First-principles data

At the DFT (r2SCAN) level, FeAu(CN)3 (P-1, No. 2) shows a magnetic moment of 0.0 μB per atom.
At the DFT (r2SCAN) level, NaAgAs2S4 (P1, No. 1) shows a cohesive energy of the solid of 3.11 eV per atom.
According to DFT (PBEsol), Ba2EuBiO6 (barium europium bismuth oxide) (Fm-3m, No. 225) has a ΔE(f → empty bands) in the Hubbard-I limit of 6.3 eV.
At the DFT (r2SCAN) level, Cs2NiCrS4 (C2) shows a density of 3.72 g cm⁻³, an energy relative to competing phases of 33 meV atom⁻¹ and a cohesive energy of the solid of 3.70 eV per atom.
According to DFT (r2SCAN), EuAl3B (europium aluminum boride) (Pm-3m, No. 221) has a modulus of rigidity of 22.1 GPa and a Young's modulus of 60 GPa.
In the lab, CsCuO2 (Cmcm) shows a volume of 21.59 Å³/atom (diffraction). According to r2SCAN+U, CsCuO2 (cesium copper oxide) (C2/c, No. 15) (without spin polarization) has a V/N of 22 Å³/atom.
At the hybrid DFT (HSE06) level, calcite-type NiCO3 shows a band gap narrowing due to parallel spin alignment (HSE06) of 0.61 eV and a HSE06 energy gap of the FM spin configuration of 4.77 eV.
According to DD-RSH-CAM with spin-orbit coupling, Ba3HgCd5P6 (barium mercury cadmium phosphide) (P31m, No. 157) has a calculated excess of the smallest direct bandgap over the fundamental bandgap at the DD-RSH-CAM level of 0.00 eV.
According to DFT (r2SCAN), HfNiBC (P4/nmm) has an energy relative to competing phases of 32 meV atom⁻¹ and a DOS at E_F of 0.49 per eV per atom.
According to r2SCAN+U, NbV3O4 (niobium vanadium oxide) (P2, No. 3) (remark: the magnetic order is undecided) has a site magnetic moment (max.) of 2.07 μ_B, a saturation magnetic polarisation J_s of 0.00 T and an energy change from FM to the most stable non-FM ordering of -243 meV per magnetic atom.
At the r2SCAN+U level, LiFeNbO4 (lithium iron niobium oxide) (Imm2, No. 44) shows a V/N of 11 Å³/atom.
At the r2SCAN+U+rVV10 fit to orders level, RbCoO2 (rubidium cobalt oxide) (I-42d, No. 122) (transition: Néel) shows a θ_CW (fit to energies of magnetic configurations) of -1452 K, a magnon bandwidth from energy mapping of 147 meV and a spin-wave speed c from a spin model fitted to the energies of magnetic orderings of 46.1 km s⁻¹.